## monoclinic PbMg (space group C2/m)
EAM (force field) results
volume: 25.9 Å3/atom

## rhombohedral Sc$_{2}$CSe (space group R3m)
PET-OMAD-S (machine-learned potential) results
volume: 20.6 Å3/atom

## monoclinic Al$_{2}$Ni$_{3}$Sb$_{2}$ (space group Cm)
PET-OMat-S (machine-learned potential) results
volume: 16.1 Å3/atom

## tetragonal ZrHf$_{2}$SiO$_{8}$ (space group I-4)
MACE-MPA-0+D3(BJ) (machine-learned potential) results
volume: 10.7 Å3/atom

## rhombohedral ordered Mg$_{0.4}$Cd$_{0.6}$Te (space group R3m)
GGA-PBEsol results
volume: 33.9 Å3/atom

## B2 RuAl
GGA-PBE results
volume: 13.6 Å3/atom
measured: volume = 13.39 Å³/atom (diffraction)

## MgP2O6 (space group C2/m)
DFT-LDA results
volume: 10.8 Å3/atom

## monoclinic SnZrSi$_{2}$SO$_{7}$ (space group Cm)
r²SCAN results
volume: 12.7 Å3/atom

## Hg4STe3 (space group Fmm2)
Stillinger-Weber (force field) results
volume: 31.3 Å3/atom

## rhombohedral ordered CdSe$_{0.5}$Te$_{0.5}$ (space group R3m)
Stillinger-Weber (force field) results
volume: 30.7 Å3/atom

## NaLi2S3 (space group Amm2)
GGA-PBEsol results
volume: 18.5 Å3/atom

## orthorhombic Al$_{2}$Ga$_{2}$AsP$_{3}$ (space group Fmm2)
GFN1-xTB (tight binding) results
volume: 22.0 Å3/atom

## InGaAl2P3As (space group Pmm2)
PET-OMat-S (machine-learned potential) results
volume: 22.8 Å3/atom

## triclinic Sn$_{4}$P$_{4}$IBr$_{3}$ (space group P1)
GGA-PBEsol results
volume: 28.2 Å3/atom

## orthorhombic Si$_{5}$CGe$_{4}$ (space group Imm2)
MACE-MPA-0 (machine-learned potential) results
volume: 19.2 Å3/atom

## rhombohedral gadolinium orthogallate (space group R3c)
MACE-MPA-0+D3(BJ) (machine-learned potential) results
volume: 11.3 Å3/atom